crystal, space group, system, experiment, theory, remark, theoretical Eg [eV]
Zr₂As, P-62m, -, -, optB88-vdW, -, 0.00
VO₂F, Imma, on the lattice of TaO2F, -, r2SCAN meta-GGA, -, 0.38
CdSnSeTe, P3m1, -, -, PBEsol+D3(BJ), -, 0.00
RbScC₂S₆, R-3, -, -, HSE06 hybrid DFT, -, 1.97
rock-salt TiC, -, -, -, HISS, -, 0.00
PdNi₂Ga, P4/mmm, -, -, HSE06 hybrid DFT, doubtful: it relaxed to a cell whose proportions differ from the given one's by over 8%, 0.00
La₂AlGaO₆, R-3, -, -, TPSSh, -, 5.31
vacancy-ordered layered perovskite Cs₃Bi₂Br₉, -, -, optical gap = 2.84 eV (spectroscopic ellipsometry), DD-r²SCANH, -, 4.36
Cs₂Ag₃H₅, C2/m, on the lattice of Cs2Na3H5, -, r²SCAN+D4, -, 1.25
HgPbSe2, P-4m2, -, -, GAM, doubtful: the gap is so narrow that the bands may be crossed or inverted, 0.14
Zr6Ti4CuAg, I4/mmm, -, -, HSE06 hybrid DFT, -, 0.00
ZrAlGa₂, P4/mmm, on the lattice of ZrZnGa2, -, HSE06 hybrid DFT, -, 0.00
ScVB₄, P6/mmm, -, -, LAK, -, 0.00
Zr₃IrCu₂Zn₃, P-62m, -, -, r²SCAN+rVV10, -, 0.00
Sc₂S, P4/nmm, -, -, WC+SOC, -, 0.00
SnHf₃CGe₃, P3m1, on the lattice of SnPb3CGe3, -, HSE06 hybrid DFT, -, 0.00
Ir₂Si, Fm-3m, -, -, HSE06 hybrid DFT, -, 0.00
CdSnF₆, P312, -, -, QSGW, -, 9.52
HfCuSi₂, P4/nmm, "+2.4% biaxial strain in the (001) plane, other dimensions held", -, r²SCAN+SOC, -, 0.00
TeAsCl, P6₃mc, -1.2% uniaxial strain along [1-100], -, rVV10, -, 0.87
CuAl7, Fm-3m, -, -, rev-vdW-DF2, -, 0.00
ordered GaTe₀.₅Se₀.₅, P-6m2, "+2.4% uniaxial strain along [11-20], other dimensions held", "GaTe0.5Se0.5 (alloy, monoclinic, C2/m): band gap = 1.8 eV (nanostructure, photoluminescence)", vdW-DF2, "doubtful: the k-points may have missed a band edge, or a crossing of bands", 0.18
TiCu₄, I4/m, -, -, PBEsol+DMFT, -, 0.00
Ti₃Pt₃Pb₂Si, P3m1, on the lattice of Ti3Pt3Ge2Si, -, WC, -, 0.83
Hf₂TiS₅Se, Cm, -, -, vdW-DF-cx, -, 0.42
Ca2PtAuP2, P-6m2, +3% biaxial strain in the (001) plane, -, PBEsol+SOC, -, 0.00
ZrSn2Te6, R-3, -, -, HSE06+D3(BJ), -, 0.00
PdSnSe₂, R-3m, -, -, HSE06 hybrid DFT, -, 0.00
Ru₃Ni, P-6m2, -, -, HSE06 hybrid DFT, -, 0.00
CsI₂, C2/m, +2.25% shear strain between [010] and [100], -, HSE06 hybrid DFT, -, 2.62
SnO, Pmn2₁, +2.4% shear strain between [100] and [001], unstrained SnO (P4/nmm): band gap = 0.7 eV, rVV10, -, 1.40
Zr₃SnO₈, P-43m, -, -, r2SCAN meta-GGA, -, 4.63